First-principles data

C4H5N3O5 (P-1), at 1 GPa; r2SCAN+D3(BJ); lattice constant a 6.134 Å; lattice constant b 6.758 Å; lattice constant c 7.872 Å; density 1.925 g/cm³; mean distance to the nearest neighbour 1.137 Å; shortest distance from H to its first shell of neighbours 0.972 Å; vs lab value: C4H5N3O5 (P-1): a = 6.302, b = 6.923, c = 8.233 Å (single crystal, 170 K, single-crystal X-ray diffraction, on the paper's own axes)
GeSiO4 (I41md), -1.5% biaxial strain in the (001) plane; DFT-r2SCAN; lattice constant a 5.990 Å; lattice constant c 5.593 Å; density 5.452 g/cm³; mean distance to the nearest neighbour 1.782 Å; shortest distance from Si to its first shell of neighbours 1.761 Å; longest distance from Si to its first shell of neighbours 1.820 Å
Sc4InAl2N7 (scandium indium aluminum nitride) (R-3m, no. 166), at a pressure of 3 GPa; DFT-r2SCAN; lattice constant a 3.110 Å; lattice constant c 53.11 Å; density 5.001 g/cm³; mean distance to the nearest neighbour 2.181 Å; shortest distance from Al to its first shell of neighbours 2.111 Å; longest distance from Al to its first shell of neighbours 2.131 Å
intermetallic Nb2Ru3 (I4/mmm, no. 139); DFT-r2SCAN; lattice constant a 3.179 Å; lattice constant c 15.48 Å; density 10.38 g/cm³; mean distance to the nearest neighbour 2.628 Å
HfW2S8 (P-3m1); r2SCAN+D3(BJ); lattice constant a 7.179 Å; lattice constant c 6.227 Å; density 4.795 g/cm³; mean distance to the nearest neighbour 2.202 Å
intermetallic Pt7Al (Fm-3m, no. 225), under uniaxial strain of +1% in the [111] direction; DFT-r2SCAN; lattice constant a 7.847 Å; density 19.15 g/cm³; mean distance to the nearest neighbour 2.762 Å; shortest distance from Pt to its first shell of neighbours 2.762 Å; longest distance from Pt to its first shell of neighbours 2.787 Å; mean transverse strain -0.348 %
Fe2CoNi5 (Pmmm), +2.4% uniaxial strain along [001]; DFT-PBEsol; lattice constant a 3.429 Å; lattice constant b 3.507 Å; lattice constant c 7.088 Å; density 9.042 g/cm³; mean distance to the nearest neighbour 2.452 Å; shortest distance from Co to its first shell of neighbours 2.452 Å
BaIrPtO6 (barium iridium platinum oxide) (P312, no. 149); DFT-HSE06; lattice constant a 5.259 Å; lattice constant c 5.735 Å; density 7.501 g/cm³; mean distance to the nearest neighbour 2.026 Å; shortest distance from Pt to its first shell of neighbours 1.998 Å; longest distance from Pt to its first shell of neighbours 1.998 Å
C15H26O3S (P1, no. 1); rVV10; lattice constant a 5.122 Å; lattice constant b 6.304 Å; lattice constant c 12.33 Å; density 1.308 g/cm³; mean distance to the nearest neighbour 1.126 Å; shortest distance from O to its first shell of neighbours 0.987 Å
NaAg2TlSe2 (sodium silver thallium selenide) (P-3m1, no. 164); DFT-PBEsol; lattice constant a 4.453 Å; lattice constant c 8.183 Å; density 7.104 g/cm³; mean distance to the nearest neighbour 2.793 Å
perfluoronaphthalene (C10F8), at a pressure of 1 GPa; r2SCAN+D3(BJ); lattice constant a 8.606 Å; lattice constant b 6.068 Å; lattice constant c 8.410 Å; density 2.242 g/cm³; mean distance to the nearest neighbour 1.338 Å; shortest distance from C to its first shell of neighbours 1.324 Å
MoCl3 (Pm-3m), at 1 GPa; DFT-r2SCAN; lattice constant a 4.751 Å; density 3.133 g/cm³; mean distance to the nearest neighbour 2.375 Å; shortest distance from Mo to its first shell of neighbours 2.375 Å; longest distance from Mo to its first shell of neighbours 2.375 Å; change in volume -1.514 %; vs lab value: MoCl3 (α, C2/m) at ambient pressure: density 3.74 g/cm³
intermetallic CoPd5 (R32, no. 155); DFT-r2SCAN; lattice constant a 4.744 Å; lattice constant c 13.49 Å; density 11.20 g/cm³; mean distance to the nearest neighbour 2.731 Å
CoNi2Si6 (cobalt nickel silicide) (I4/mmm, no. 139); DFT-r2SCAN; lattice constant a 3.773 Å; lattice constant c 16.06 Å; density 5.009 g/cm³; mean distance to the nearest neighbour 2.300 Å
C4H10Se (P1, no. 1), +1.5% equibiaxial strain in (010); r2SCAN+D3(BJ); lattice constant a 5.056 Å; density 1.608 g/cm³; mean distance to the nearest neighbour 1.142 Å; shortest distance from C to its first shell of neighbours 1.090 Å; longest distance from C to its first shell of neighbours 1.095 Å
WMoS3Se, ultrathin sheet, in-plane uniaxial ε = -1%, ⊥ shortest lattice translation; DFT-HSE06; lattice constant a 3.193 Å; lattice constant b 5.461 Å; mean distance to the nearest neighbour 2.404 Å; height between the outermost atoms 3.264 Å; shortest distance from W to its first shell of neighbours 2.382 Å; longest distance from W to its first shell of neighbours 2.508 Å